{"formula": "γ′-V₂O₅", "xc": "r2SCAN+rVV10", "G [GPa]": 24, "Young's modulus [GPa]": 60}
{"formula": "BiHfTi₂O₈", "sg": "P-42m, tetragonal", "case": "gap: G0W0", "xc": "the Bethe-Salpeter equation (on r2SCAN's bands)", "S1 exciton binding energy (BSE) [eV]": 0.384, "energy spacing from the lowest singlet (S1) to the first bright excitonic state [meV]": 0.000, "energy of the first non-dark singlet exciton relative to the lowest singlet [meV]": 0.000, "total oscillator strength density of the lowest-lying bright exciton [per nm³]": 0.59, "lowest bright exciton oscillator strength for optimally polarised light [per nm³]": 0.9, "energy of the lowest singlet exciton relative to the lowest triplet [meV]": 75.9}
{"formula": "Hf3ZrO8", "sg": "Pnnn", "xc": "r2SCAN meta-GGA", "remark": "without LO-TO splitting", "highest phonon wavenumber at q = 0 (without LO–TO splitting) [cm-1]": 733}
{"formula": "SrCaZnP₂", "sg": "Cmc2₁, orthorhombic", "xc": "HSE06 with spin-orbit coupling where it matters", "CBM effective mass [m_e]": 0.56}
{"formula": "Ti2Fe2Ir2ZnSi", "sg": "P4mm", "xc": "r2SCAN, harmonic", "upper limit of the r2SCAN phonon spectrum [cm-1]": 427, "softest cell-doubling zone-boundary phonon in r2SCAN (imaginary frequencies given as negative) [cm-1]": 79, "upper-to-lower edge frequency ratio of the lowest phonon band gap (r2SCAN, 1 if no gap)": 1, "r2SCAN rms vibrational amplitude of Zn per Cartesian direction at 0 K [Å]": 0.0371, "zinc phonon band centre ωav (r2SCAN) [cm-1]": 203, "zinc mean force constant ⟨F⟩ calculated with r2SCAN [N/m]": 168}
{"formula": "ScTiH₆", "sg": "R-3m, rhombohedral", "xc": "r2SCAN meta-GGA", "formation energy from the elements [eV/atom]": -0.30}
{"formula": "Y2AlTeSeBr3Cl2", "sg": "Pcc2", "xc": "r2SCAN meta-GGA", "bulk modulus B [GPa]": 10}
{"formula": "Cr2TiO5", "sg": "C2/c", "xc": "r2SCAN+U", "magnetic moment [μB per atom]": 0.00}
{"formula": "BaCa₂WO₆(0001) slab", "sg": "R3, rhombohedral", "xc": "r2SCAN+U", "remark": "may be polar", "γ_surf [J m-2]": 1.09}
{"formula": "NiNb₈PTe₈", "sg": "Pba2, orthorhombic", "xc": "r2SCAN+rVV10", "spin polarization of the current (negative for minority spin) [%]": 0.00, "√⟨v_F²⟩ [10⁵ m/s]": 2.52, "lowest plasma frequency ωp along any direction [eV]": 0.52, "resistivity × mean free path (ρλ) [10⁻¹⁶ Ω m²]": 42.0, "resistivity–mean free path product along the most favorable axis [10⁻¹⁶ Ω m²]": 15.4, "resistivity–mean free path product along the least favorable axis [10⁻¹⁶ Ω m²]": 389.2}
{"formula": "Ta₃Ru₂", "sg": "R-3m, rhombohedral", "xc": "DFT (PBEsol)", "magnetic moment [μB per atom]": 0.00}
{"formula": "BeSiN2", "sg": "R3m", "xc": "r2SCAN meta-GGA", "G [GPa]": 176, "Young's modulus [GPa]": 418}
{"formula": "LuB₃O₆", "sg": "P6₃/mmc, hexagonal", "xc": "HSE06 hybrid DFT", "formation energy from the elements [eV/atom]": -2.80}
{"formula": "LaBi₃Ge₃Se₉S₃", "sg": "R3c, rhombohedral", "xc": "HSE06 hybrid DFT", "remark": "with a line 85% as strong at 94 cm⁻¹", "HSE06 main Raman peak position in the region above 50 cm⁻¹ [cm-1]": 164}
{"formula": "AlAs", "sg": "P4₂/mnm, tetragonal", "xc": "r2SCAN+rVV10", "bulk modulus B [GPa]": 69, "lab value": "AlAs (F-43m): bulk modulus 74 GPa (X-ray diffraction in a diamond anvil cell)"}
{"formula": "SrZn₄Ge(10-11) slab", "sg": "P-6m2, hexagonal", "xc": "r2SCAN meta-GGA", "γ_surf [J m-2]": 0.71}
{"formula": "PdBe₃Al₂", "sg": "P6₃/mmc, hexagonal", "xc": "DFT (PBEsol)", "formation energy from the elements [eV/atom]": -0.32}
{"formula": "BiInO₃", "sg": "R3c, rhombohedral", "xc": "r2SCAN meta-GGA", "piezoelectric d coefficient for hydrostatic loading [pC/N]": 28.0, "lowest eigenvalue of the piezoelectric strain tensor d_3jk (field along polar axis 3) [pC/N]": 8.1, "maximum shear piezoelectric coefficient [pC/N]": 194.8, "max. thickness-shear k² [%]": 58.1}
{"formula": "Li₂CrTi₉N₁₂", "sg": "Cmmm, orthorhombic", "xc": "r2SCAN meta-GGA", "G [GPa]": 196, "Young's modulus [GPa]": 468}
{"formula": "BaSn", "sg": "Cmcm", "xc": "linear response in r2SCAN", "electron-phonon coupling constant λ (r2SCAN)": 0.15}
{"formula": "NbTcSi", "sg": "P-62m, hexagonal", "xc": "r2SCAN meta-GGA", "G [GPa]": 123, "Young's modulus [GPa]": 317}
{"formula": "Sn5O8", "sg": "P42/m", "xc": "r2SCAN meta-GGA", "magnetic moment [μB per atom]": 0.00}
{"formula": "MgZn₂As₂", "sg": "P-3m1, trigonal", "xc": "HSE06 hybrid DFT", "Nv*K* for holes (HSE06)": 0.9, "HSE06 hole effective mass along the lightest direction [m_e]": 0.65, "HSE06-calculated hole mass mh along the highest-mass direction [m_e]": 0.86, "min[E_VB1(k) − E_VB2(k)] for the top two valence bands near the VBM (HSE06) [eV]": 0.03, "assured valence-band Fermi surface complexity factor Nv*K* from HSE06": 0.9, "assured hole density-of-states effective mass (HSE06) [m_e]": 0.65}
{"formula": "MgGaTeIBr", "sg": "R3m, rhombohedral", "xc": "r2SCAN+rVV10", "volume [Å^3/atom]": 30.5}